First-principles data

Crystal; Space group; Case; observed; Theory; Remark; Result
ordered W0.5Mo0.5; Cmmm, #65; -; -; PBE; -; "density of states within about 0.2 eV of the Fermi energy 0.547 states/eV per atom; average Fermi velocity 7.598 10⁵ m/s; ΔE (vs. Ama2 phase) -85.31 meV per atom"
Ga7P2As5; R3m; -; -; LDA; -; formation energy per atom -0.34 eV/atom
Li7TaSe6; R3, #146; -; -; MACE-MPA-0 (machine-learned potential); -; compression modulus 34 GPa
Y2InAlN4; P3m1; -; -; PBE0; -; computed band gap 2.81 eV
PdPtSbBi; P3m1, #156; -; -; PBEsol; -; "density of states within about 0.2 eV of the Fermi energy 0.553 states/eV per atom; average Fermi velocity 7.017 10⁵ m/s"
ordered In0.75Ga0.25Te; -; 2D sheet, -3% in-plane biaxial strain; -; PBE; -; average in-plane stress (tensile positive) -1.926 N/m
ordered WS0.5Se1.5; P3m1, #156; -; -; PBE; doubtful: it includes the strain energy of another functional's geometry; formation energy per atom -0.60 eV/atom
CsTiF3; Pm-3m, #221; -; -; LDA; -; magnetic moment 0.40 μB per atom
PdCoOSe; R3m, #160; -; -; PBEsol; -; "mass density 7.873 g/cc; average nearest-neighbor distance ⟨d_NN⟩ 2.051 angstrom; a 3.102 angstrom; c lattice constant 19.77 angstrom; average of the 4 shortest interatomic distances from the Se site 2.266 angstrom"
TlGaTe2; I4/mcm, #140; uniaxially strained by -1.5% along [001]; -; PBEsol; -; lowest optical phonon frequency at Γ (imaginary shown as negative) 23.71 cm^-1
CuSbF2I2; P4mm, #99; -; -; PBE+D3(BJ); -; "mass density 5.901 g/cc; average nearest-neighbor distance ⟨d_NN⟩ 2.431 angstrom; a 3.918 angstrom; c lattice constant 8.747 angstrom; average first-shell bond length around the I site 2.777 angstrom"
ordered Ge1.5Si1.5N4; R3, #146; -; -; r2SCAN; doubtful: it includes the strain energy of another functional's geometry; formation energy per atom -0.59 eV/atom
FePtNi6; P4/mmm, #123; -; -; PBEsol; -; mean atomic volume 11.1 Å³ per atom
ordered ZnSe0.5Te0.5; P-4m2, #115; -; -; PBE; -; lowest optical phonon frequency at Γ (imaginary shown as negative) 53.80 cm^-1
MnFe; Pm-3m, #221; -; -; LDA; -; mean atomic volume 10.3 Å³ per atom
Zn2Fe2Nb2O9; Cc; -; -; PBE+U; -; highest spin moment of any atom 3.740 Bohr magnetons
SnSi2CGe2; Cm; -; -; r2SCAN; -; mean atomic volume 18.9 Å³ per atom
wurtzite GaAs; -; -1.5% isotropic strain within the (0001) plane; unstrained GaAs (F-43m): volume 22.59 Å³/atom (diffraction); PBEsol+D3; -; mean atomic volume 22.1 Å³ per atom
LiBa2Mn3O6; Fmmm, #69; -; -; r2SCAN; -; magnetic moment 0.83 μB per atom
Bi2FeAlO6; C2/m, #12; -; -; MACE-MPA-0 (machine-learned potential); without LO-TO splitting; top zone-centre optical mode 636 cm^-1
ordered Hf0.5Ti0.5Si2; Amm2, #38; uniaxially strained by +0.75% along [100]; -; PET-OMat-S (machine-learned potential); -; "energy difference ΔE with respect to the unstrained lattice 0.563 meV per atom; σ_uniaxial (tensile > 0) 1.556 GPa"
ScGa2AlO6; Cm, #8; at 3 GPa; -; PBE; -; "a 11.03 angstrom; length of lattice vector b 3.026 angstrom; c lattice constant 6.502 angstrom; mass density 4.890 g/cc; average nearest-neighbor distance ⟨d_NN⟩ 1.907 angstrom"
LiCu4BiO4; C2, #5; -0.5% isotropic strain within the (001) plane; -; MACE-MPA-0 (machine-learned potential); -; mean atomic volume 14.1 Å³ per atom
chalcopyrite AgInTe2; -; -; melting point 680 °C (chalcopyrite); r2SCAN; -; melting temperature 919.9 K